Calculated properties

As measured, Mn2TiO4 (inverse spinel, Fd-3m) has a saturation moment per atom of 0.071 μB (0 K). As measured, Mn2TiO4 (α, P4122) has an ordered moment of 4.9 μB (for Mn, Mn I site, neutron diffraction). When trigonal manganese orthotitanate (P$\bar{3}$m1) is calculated with r2SCAN+U, the highest magnetic moment on any atom is 4.36 μ_B, the magnetisation μ$_{0M}$ is 0.00 T and the energy gain of the FM state over the most stable alternative spin configuration is -28 meV per magnetic atom.

We ran r²SCAN on hexagonal Nb$_{4}$Se$_{6}$Te$_{2}$Ti (P6$_{3}$/mmc) (remark: the magnetic order is undecided) and found that its highest magnetic moment on any atom is 0.79 μ_B, its magnetisation μ$_{0M}$ is 0.00 T and its unsigned degree of spin polarisation at E$_{F}$ is 0.00 %.

We ran r²SCAN on tetragonal ordered K$_{0.5}$Na$_{0.5}$RuO$_{3}$ (P4/mmm) and found that its highest magnetic moment on any atom is 1.21 μ_B, its magnetisation μ$_{0M}$ is 0.00 T and its energy gain of the FM state over the most stable alternative spin configuration is -215 meV per magnetic atom.

In experiments on Mn3Pt (Cu3Au type, Pm-3m), the ordered moment is 3 μB (for Mn, 77 K, atomically ordered). We ran r²SCAN on Mn3Pt (P-4m2) and found that its highest magnetic moment on any atom is 3.86 μ_B, its magnetisation μ$_{0M}$ is 0.00 T, its unsigned degree of spin polarisation at E$_{F}$ is 0.00 % and its energy gain of the FM state over the most stable alternative spin configuration is -234 meV per magnetic atom.

Experimentally, LaMn2Ni3 (alloy, P6/mmm) has an ordered moment of 2.45 μB (for Mn, 30 K, neutron powder diffraction). When LaMn2Ni3 (Cmmm) is calculated with r²SCAN, the highest magnetic moment on any atom is 3.70 μ_B, the magnetisation μ$_{0M}$ is 0.00 T, the unsigned degree of spin polarisation at E$_{F}$ is 0.00 % and the energy gain of the FM state over the most stable alternative spin configuration is -22 meV per magnetic atom.

When BaNi2TiO6 (P1) is calculated with r2SCAN+U, the highest magnetic moment on any atom is 1.68 μ_B, the magnetisation μ$_{0M}$ is 0.14 T and the energy gain of the FM state over the most stable alternative spin configuration is -9 meV per magnetic atom.

When SrLaMnRhO6 (R3) is calculated with r2SCAN+U, the highest magnetic moment on any atom is 2.75 μ_B, the magnetisation μ$_{0M}$ is 0.30 T and the energy gain of the FM state over the most stable alternative spin configuration is 17 meV per magnetic atom.

We ran r²SCAN on tetragonal Co$_{2}$PdZn$_{2}$ (P4/mmm) (remark: the magnetic order is undecided) and found that its highest magnetic moment on any atom is 1.94 μ_B, its magnetisation μ$_{0M}$ is 0.00 T, its unsigned degree of spin polarisation at E$_{F}$ is 0.00 % and its energy gain of the FM state over the most stable alternative spin configuration is -1 meV per magnetic atom.